Computed values

## Al7 O48 Si16 Tl1 (P1)
r2SCAN+rVV10 results
formation energy per atom: -2.78 eV/atom

## K3Pd3P2 (R-3m)
r2SCAN results
formation energy per atom: -0.51 eV/atom

## Cu8GeSe6 (Pmn21)
HSE06 results
formation energy per atom: -0.26 eV/atom
expt.: Cu8GeSe6 (P63cm): formation enthalpy = -321.4 kJ/mol (EMF with Cu4RbCl3I2 solid electrolyte)

## Al1 K1 Te2 (I4/mcm)
HSE06 results
formation energy per atom: -0.93 eV/atom

## Co4 Fe1 (I4/m)
r2SCAN results
formation energy per atom: -0.08 eV/atom

## CaPd2As (Pnma)
r2SCAN results
formation energy per atom: -0.87 eV/atom

## Mn1 N3 Zr2 (Immm)
r2SCAN results
formation energy per atom: -1.45 eV/atom

## MgGaAl (I41/amd)
r2SCAN results
formation energy per atom: -0.04 eV/atom

## N8 Sc5 Zr3 (R-3m)
r2SCAN results
formation energy per atom: -2.13 eV/atom

## Ag8Hg16In7RhSe32 (P1)
r2SCAN+rVV10 results
formation energy per atom: -0.31 eV/atom

## euclase (BeAlSiO4(OH))
r2SCAN results
formation energy per atom: -2.79 eV/atom
expt.: formation enthalpy = -2533 kJ/mol (euclase, 298 K)

## Co4 La3 Si4 (I-43m)
r2SCAN results
formation energy per atom: -0.60 eV/atom

## LiAl5O8 (F-43m)
r2SCAN+rVV10 results
formation energy per atom: -3.25 eV/atom

## Al1 Ni1 Ta1 (F-43m)
r2SCAN results
formation energy per atom: -0.38 eV/atom

## Ba1 Si1 (Cmcm)
r2SCAN+rVV10 results
formation energy per atom: -0.55 eV/atom
expt.: formation enthalpy = -100 kJ/mol (give or take 0.03, by Knudsen effusion)

## Ni5 O8 (R-3m)
r2SCAN+U results
formation energy per atom: -0.90 eV/atom

## AsS2 (C2)
optB86b-vdW results
formation energy per atom: -0.13 eV/atom

## O20 Sn7 Ti3 (Cmmm)
r2SCAN results
formation energy per atom: -2.28 eV/atom

## As1 Ga7 O28 Si8 (P1)
r2SCAN results
formation energy per atom: -2.49 eV/atom

## O1 Sc2 Sn1 (Pnma)
r2SCAN+rVV10 results
formation energy per atom: -1.98 eV/atom

## Al9 Ir2 Sr1 (I41/amd)
r2SCAN results
formation energy per atom: -0.57 eV/atom

## BaPo (Fm-3m)
r2SCAN+rVV10 results
formation energy per atom: -1.87 eV/atom

## Hf1 P1 V1 (Pnma)
r2SCAN results
formation energy per atom: -1.18 eV/atom

## Ta1 Ti5 (P-62m)
r2SCAN results
formation energy per atom: 0.07 eV/atom

## GaSnO2 (R-3m)
r2SCAN results
formation energy per atom: -1.52 eV/atom

## Cu1 In1 Mg2 Se4 (Cm)
r2SCAN+rVV10 results
formation energy per atom: -0.96 eV/atom

## Al2 Mg5 (Ibam)
r2SCAN results
formation energy per atom: 0.02 eV/atom

## Ni2 Pt3 (P-1)
r2SCAN results
formation energy per atom: -0.09 eV/atom

## Ca16 Co1 O32 Si7 (P1)
r2SCAN results
formation energy per atom: -3.19 eV/atom

## Rh2SnSb (Pmc21)
r2SCAN results
formation energy per atom: -0.56 eV/atom

## Ba8 C8 F16 O24 Pt1 Zn7 (Pm)
r2SCAN results
formation energy per atom: -2.49 eV/atom

## C3 Cd1 Hf4 (P63/mmc)
r2SCAN results
formation energy per atom: -0.90 eV/atom